L10 FeNi (P4/mmm) (shear strain of +1.12% between the [001] and [100] directions) was studied in DFT (LDA), where its total magnetic moment per atom equals 1.5 μB/atom. In the lab, unstrained FeNi (alloy, Fm-3m) shows a saturation moment per atom of 1.64 μB (magnetic induction). Fe$_{5}$ZrSc$_{4}$ (P4/mmm) was studied in MS-PBEl, where its total magnetic moment per atom equals 0.6 μB/atom. CuZnGa$_{2}$In$_{2}$O$_{8}$ (Pm) (uniaxially strained by -1% along [010]) was studied in DFT-r2SCAN, where its total magnetic moment per atom equals 0.1 μB/atom. Fe3Si2 (R-3m) was studied in SCAN+rVV10, where its total magnetic moment per atom equals 1.0 μB/atom. Within r2SCAN+rVV10, CoMoTaTi (Imm2) is found to have a total magnetic moment per atom of 0.3 μB/atom. Pt$_{2}$Cr (I4/mmm) was studied in rSCAN, where its total magnetic moment per atom equals 0.0 μB/atom. Within DFT-r2SCAN, SnNi$_{6}$Cr (P4/mmm) (uniaxially strained by -1% along [001]) is found to have a total magnetic moment per atom of 0.3 μB/atom. Within OFR2, NbV$_{2}$CrN$_{4}$ (C2/m) is found to have a total magnetic moment per atom of 0.3 μB/atom. Ba4NiAgO8 (Cmmm) was studied in r2SCAN-L, where its total magnetic moment per atom equals 0.0 μB/atom. Within DFT-HSE06, Co$_{4}$SrBaO$_{8}$ (P$\bar{3}$1m) (at the lattice parameters of BaSrFe$_{4}$O$_{8}$) is found to have a total magnetic moment per atom of 1.1 μB/atom. Within DFT-HSE06, AlNi$_{5}$Mn (P4/mmm) (remark: not the ground state; doubtful: it relaxed to a cell whose proportions differ from the given one's by over 8%) is found to have a total magnetic moment per atom of 0.3 μB/atom. Within LDA+SOC, Co3Ni (R-3m) (+3% biaxial strain in the (0001) plane) is found to have a total magnetic moment per atom of 1.4 μB/atom. Within OFR2, HfMnIr2 (Fm-3m) is found to have a total magnetic moment per atom of 1.2 μB/atom. VSb$_{3}$Se$_{8}$ (R$\bar{3}$m) was studied in rev-vdW-DF2, where its total magnetic moment per atom equals 0.1 μB/atom. TlMoO$_{4}$ (Cmmm) was studied in HSEsol, where its total magnetic moment per atom equals 0.2 μB/atom. Within DFT-PBEsol, VFeSc$_{2}$O$_{6}$ (R3) (-2.4% biaxial strain in (0001), no Poisson relaxation) (remark: doubtful) is found to have a total magnetic moment per atom of 0.3 μB/atom. VSn$_{2}$TiSe$_{3}$S$_{5}$ (Pm) was studied in MS-PBEl, where its total magnetic moment per atom equals 0.1 μB/atom. Within WC, CuPd$_{2}$Fe (I4/mmm) (90-degree spiral spin configuration) is found to have a total magnetic moment per atom of 0.0 μB/atom. Within HSEsol, Hf$_{3}$CrSc$_{3}$N$_{8}$ (R$\bar{3}$m) is found to have a total magnetic moment per atom of 0.2 μB/atom. Within BEEF-vdW, CuNdSi (P4/nmm) (remark: doubtful: the cell isn't fully relaxed) is found to have a total magnetic moment per atom of 1.2 μB/atom. orthorhombic ErB2C (#51) was studied in HISS, where its total magnetic moment per atom equals 0.7 μB/atom. Within DFT-r2SCAN, Co$_{9}$B$_{2}$Ge$_{4}$ (I$\bar{4}$2m) (uniaxially strained by +4.5% along [001]) is found to have a total magnetic moment per atom of 0.5 μB/atom. ZnNiCr$_{2}$ (P4/mmm) was studied in DFT-PBEsol, where its total magnetic moment per atom equals 0.0 μB/atom. Within DFT-PBEsol, MnCo5Ga2 (I4/mmm) is found to have a total magnetic moment per atom of 1.1 μB/atom.